Simulation summary

FeB (space group Cmcm, #63) was studied in r²SCAN, where its net magnetic moment equals 0.93 μB per atom. Measurements on FeB (Pnma) find a net moment of 0.55 μB/atom (from magnetic isotherms, on a polycrystal).